Calculations on orthorhombic Fe$_3$MnZrP$_2$ (Pmn2$_1$) with r²SCAN yield a largest atomic moment of 2.86 μB, a magnetisation of 0.00 T, a size of the spin polarisation at Fermi level of 0.0 % and a lead of parallel spins over the best other order of -13.8 meV per magnetic atom. With r²SCAN, we obtain for tetragonal PtCo$_2$FeMn$_4$ (P4/nmm) a largest atomic moment of 3.97 μB, a magnetisation of 0.00 T, a size of the spin polarisation at Fermi level of 0.0 % and a lead of parallel spins over the best other order of -125 meV per magnetic atom. Calculations on rhombohedral MoNiAgF$_6$ (R3) with r2SCAN+U yield a largest atomic moment of 1.77 μB, a magnetisation of 0.47 T and a lead of parallel spins over the best other order of 2 meV per magnetic atom. Calculations on tetragonal vanadyl molybdate (P4/n) with r2SCAN+rVV10 yield a largest atomic moment of 0.62 μB, a magnetisation of 0.00 T and a lead of parallel spins over the best other order of -20 meV per magnetic atom. As measured, it has an ordered moment of 0.41 μB (for V, 2 K, neutron powder diffraction). Calculations on monoclinic VMnO$_4$ (P2$_1$/c) with r2SCAN+U yield a largest atomic moment of 2.75 μB, a magnetisation of 0.81 T, a size of the spin polarisation at Fermi level of 100 % and a lead of parallel spins over the best other order of 16 meV per magnetic atom. Calculations on tetragonal cerium(III) oxychloride (P4/nmm) with r2SCAN+rVV10 yield a largest atomic moment of 0.93 μB, a magnetisation of 0.21 T and a lead of parallel spins over the best other order of 3 meV per magnetic atom. Calculations on triclinic manganese(IV) fluoride (P-1) with r2SCAN+U (remark: the magnetic order is undecided) yield a largest atomic moment of 2.35 μB, a magnetisation of 0.00 T and a lead of parallel spins over the best other order of -6 meV per magnetic atom. Calculations on monoclinic Fe$_3$Ga$_3$O$_{12}$B$_2$ (P2$_1$/m) with r²SCAN yield a largest atomic moment of 3.64 μB, a magnetisation of 0.00 T and a lead of parallel spins over the best other order of -328 meV per magnetic atom. With r²SCAN, we obtain for hexagonal Fe$_3$Ge$_2$Sb (P6/mmm) a largest atomic moment of 2.53 μB, a magnetisation of 0.00 T, a size of the spin polarisation at Fermi level of 0.0 % and a lead of parallel spins over the best other order of -14 meV per magnetic atom. Calculations on monoclinic CrBa$_2$KTe$_5$ (P2$_1$/m) with r2SCAN+rVV10 yield a largest atomic moment of 3.08 μB, a magnetisation of 0.00 T, a size of the spin polarisation at Fermi level of 0.0 % and a lead of parallel spins over the best other order of -9.8 meV per magnetic atom. With r²SCAN, we obtain for Ba3Fe2O5Te (P4/mmm) a largest atomic moment of 3.59 μB, a magnetisation of 0.00 T and a lead of parallel spins over the best other order of -341 meV per magnetic atom. Calculations on MnFe6ZnC (I-4m2, No. 119) with r²SCAN yield a largest atomic moment of 3.52 μB, a magnetisation of 2.04 T, a size of the spin polarisation at Fermi level of 16 % and a lead of parallel spins over the best other order of 45 meV per magnetic atom. With r²SCAN, we obtain for L12 Fe$_3$Ge a largest atomic moment of 2.73 μB, a magnetisation of 1.85 T, a size of the spin polarisation at Fermi level of 19 % and a lead of parallel spins over the best other order of 157.4 meV per magnetic atom. Experimentally, Fe3Ge (Pm-3m) has an ordered moment of 2.2 μB (for Fe, by magnetisation measurements) and a saturation moment per atom of 1.65 μB (cubic). With r2SCAN+rVV10, we obtain for orthorhombic FeNa$_2$Br$_4$ (Cmmm) a largest atomic moment of 3.58 μB and a magnetisation of 0.00 T. With r²SCAN, we obtain for LiMn2As2 (I4/mmm) a largest atomic moment of 3.66 μB, a magnetisation of 0.00 T, a size of the spin polarisation at Fermi level of 0.0 % and a lead of parallel spins over the best other order of -303 meV per magnetic atom. With r2SCAN+U, we obtain for hexagonal VMnRbO$_4$ (P6$_3$) a largest atomic moment of 3.96 μB, a magnetisation of 0.00 T and a lead of parallel spins over the best other order of -7 meV per magnetic atom. With r²SCAN, we obtain for cubic ZrFe$_2$Sb (Fm-3m) a largest atomic moment of 1.84 μB, a magnetisation of 0.00 T, a size of the spin polarisation at Fermi level of 0.0 % and a lead of parallel spins over the best other order of -91 meV per magnetic atom. With r2SCAN+U, we obtain for cubic Co$_3$Na$_4$O$_8$ (P4$_1$32) (remark: the magnetic order is undecided) a largest atomic moment of 1.05 μB, a magnetisation of 0.00 T and a lead of parallel spins over the best other order of -11 meV per magnetic atom. Calculations on orthorhombic Ni$_2$LiCl$_6$ (Fdd2) with GGA-PBE yield a largest atomic moment of 1.40 μB, a magnetisation of 0.00 T and a lead of parallel spins over the best other order of -2 meV per magnetic atom. With r2SCAN+rVV10, we obtain for tetragonal Mn$_4$RbAsSe$_3$ (I4mm) a largest atomic moment of 4.04 μB, a magnetisation of 0.00 T, a size of the spin polarisation at Fermi level of 0.0 % and a lead of parallel spins over the best other order of -356 meV per magnetic atom. Calculations on CoVO3 (P-1) with r2SCAN+U yield a largest atomic moment of 2.53 μB, a magnetisation of 0.00 T and a lead of parallel spins over the best other order of -24 meV per magnetic atom. With r²SCAN, we obtain for tetragonal RuFeLaSi$_2$ (I-4m2) a largest atomic moment of 2.42 μB, a magnetisation of 0.04 T, a size of the spin polarisation at Fermi level of 21 % and a lead of parallel spins over the best other order of -39 meV per magnetic atom. Calculations on orthorhombic CuIr$_2$Gd$_2$Si$_3$ (Amm2) with r²SCAN (remark: the magnetic order is undecided) yield a largest atomic moment of 7.12 μB, a magnetisation of 0.00 T, a size of the spin polarisation at Fermi level of 0.0 % and a lead of parallel spins over the best other order of -3 meV per magnetic atom. Calculations on tetragonal Co$_4$YAs$_3$ (P4/mmm) with GGA-PBE yield a largest atomic moment of 0.14 μB, a magnetisation of 0.05 T, a size of the spin polarisation at Fermi level of 32 % and a lead of parallel spins over the best other order of 1 meV per magnetic atom. Calculations on cubic perovskite FeBaO$_3$ with r2SCAN+U yield a largest atomic moment of 3.60 μB, a magnetisation of 0.75 T, a size of the spin polarisation at Fermi level of 63 % and a lead of parallel spins over the best other order of 30 meV per magnetic atom. As measured, it has a saturation moment per atom of 0.7 μB (cubic perovskite, powder, in a saturating field, magnetisation). Calculations on hexagonal VNb$_4$S$_8$ (P6$_3$/mmc) with GGA-PBEsol (remark: the magnetic order is undecided) yield a largest atomic moment of 1.40 μB, a magnetisation of 0.08 T, a size of the spin polarisation at Fermi level of 33 % and a lead of parallel spins over the best other order of 1 meV per magnetic atom. With r²SCAN, we obtain for orthorhombic PbMoO$_4$B (Pmc2$_1$) a largest atomic moment of 1.13 μB and a magnetisation of 0.00 T. With r2SCAN+rVV10, we obtain for monoclinic VFe$_3$S$_4$ (Cc) a largest atomic moment of 3.24 μB and a magnetisation of 0.00 T. Calculations on ThSi2-type uranium disilicide with GGA-PBE yield a largest atomic moment of 1.66 μB, a magnetisation of 0.00 T, a size of the spin polarisation at Fermi level of 0.0 % and a lead of parallel spins over the best other order of -79.1 meV per magnetic atom. Calculations on hexagonal Cr$_3$BaS$_3$ (P6$_3$/m) with r²SCAN yield a largest atomic moment of 3.29 μB, a magnetisation of 0.32 T, a size of the spin polarisation at Fermi level of 100 % and a lead of parallel spins over the best other order of -296 meV per magnetic atom. With r²SCAN, we obtain for UAl2C2 (P-3m1, No. 164) a largest atomic moment of 1.82 μB, a magnetisation of 0.00 T, a size of the spin polarisation at Fermi level of 0.0 % and a lead of parallel spins over the best other order of -4 meV per magnetic atom. With r²SCAN, we obtain for tetragonal Fe$_2$RbP$_4$ (I4/mmm) a largest atomic moment of 1.77 μB, a magnetisation of 0.00 T, a size of the spin polarisation at Fermi level of 0.0 % and a lead of parallel spins over the best other order of -46 meV per magnetic atom.